First-principles data

According to LDA, Ag1 Ca1 Cu1 Y1 (No. 216) has a volume of 20.9 Å³/atom.

At the PBEsol level, As1 Au1 Sr1 (No. 194) shows a volume of 24.1 Å³/atom.

According to PBEsol, α-AgGaO2 (R-3m) (+1.5% uniaxial strain along [1-100]) has a volume of 12.0 Å³/atom. Experiment gives unstrained AgGaO2 (Pna21) a volume of 13.59 Å³/atom (293 K, diffraction).

At the PET-MAD-S 1.6 (machine-learned potential) level, Ca1 Ge1 Te2 (No. 123) shows a volume of 30.0 Å³/atom.

At the HSE06 level, ordered Mg<sub>0.2</sub>Cd<sub>0.8</sub>O (No. 87) (-2% biaxial strain in the (100) plane) shows a volume of 12.1 Å³/atom.

At the r2SCAN+D3(BJ) level, Te2Se (R3m) (-2% biaxial strain in the (0001) plane) shows a volume of 30.1 Å³/atom.

At the r2SCAN level, Mg1 Pb2 S1 Se2 (No. 44) shows a volume of 25.6 Å³/atom.

At the r2SCAN level, ordered Ba<sub>0.5</sub>Sr<sub>0.5</sub>SeO<sub>4</sub> (No. 148) shows a volume of 15.8 Å³/atom.

According to PBEsol, ZrP (R3m) has a volume of 18.1 Å³/atom. In experiments on ZrP (Fm-3m), the volume is 18.30 Å³/atom (diffraction).

According to LDA, Cu2Ga2Se3S (C2) (at 4 GPa) has a volume of 19.4 Å³/atom.

According to CHGNet 0.3.0 (machine-learned potential), L12 TiPd<sub>3</sub> (No. 221) (-3% uniaxial strain along [111]) has a volume of 15.1 Å³/atom. Experiment gives unstrained TiPd3 (Pm-3m) a volume of 13.94 Å³/atom (diffraction).

According to PBEsol, Ca1 Mg2 Te3 (No. 12) has a volume of 27.5 Å³/atom.

At the HSEsol+SOC level, CuGaSeTe (I212121) shows a volume of 24.0 Å³/atom.

At the LDA level, KSeO2Cl (P21/m) shows a volume of 20.2 Å³/atom.

According to PBEsol, As7 Ga6 In1 (No. 160) has a volume of 23.4 Å³/atom.

At the r2SCAN+D3(BJ)-ATM level, Ag2 Ga1 La1 S4 (No. 82) shows a volume of 24.8 Å³/atom.

At the PET-OMat-S (machine-learned potential) level, Os3 Ta1 (No. 221) shows a volume of 15.2 Å³/atom.

According to HSE06, magnesium titanate perovskite (No. 62) has a volume of 9.8 Å³/atom. Measurements on MgTiO3 (R-3) find a volume of 10.25 Å³/atom (diffraction).

At the LDA level, In5GaAs6 (P-4m2) shows a volume of 26.7 Å³/atom.

At the r2SCAN+rVV10 level, vanadium monohydride (VH) (No. 66) shows a volume of 7.8 Å³/atom.

According to HSE06, O4 Ta1 Ti1 (No. 109) has a volume of 11.3 Å³/atom.

At the r2SCAN+D3(BJ) level, KNaAu2Te2 (Amm2, No. 38) shows a volume of 31.2 Å³/atom.

At the HSE06 level, Pb3 S4 Sn1 (No. 166) shows a volume of 26.1 Å³/atom.

According to PBEsol, KCsLi2S2 (P4mm) has a volume of 23.8 Å³/atom.

At the PBEsol level, C1 N2 Ta3 (No. 8) shows a volume of 10.8 Å³/atom.

At the MS2 level, Ru2 V1 Zn1 (No. 225) (at 10 GPa) shows a volume of 12.7 Å³/atom.

According to HISS, Ag2 Ca1 (No. 74) (+3% biaxial strain in the (010) plane) has a volume of 25.0 Å³/atom. Experiment gives unstrained Ag2 Ca1 (Imma) a volume of 23.05 Å³/atom (diffraction).

At the vdW-DF-C09 level, Cu2S (C2/m) (remark: doubtful: it relaxed to a cell whose proportions differ from the given one's by over 8%) shows a volume of 13.9 Å³/atom. In the lab, Cu2S (P43212) shows a volume of 15.02 Å³/atom (diffraction).

According to HSE06, Ag1 Zn1 Zr1 (No. 187) has a volume of 18.0 Å³/atom.

According to r2SCAN, Co1 W2 (No. 140) has a volume of 13.9 Å³/atom.

According to BLYP, Ge4 Pb3 S3 Se4 (No. 160) has a volume of 28.0 Å³/atom.

According to r2SCAN, HfB (Cmcm) has a volume of 12.9 Å³/atom.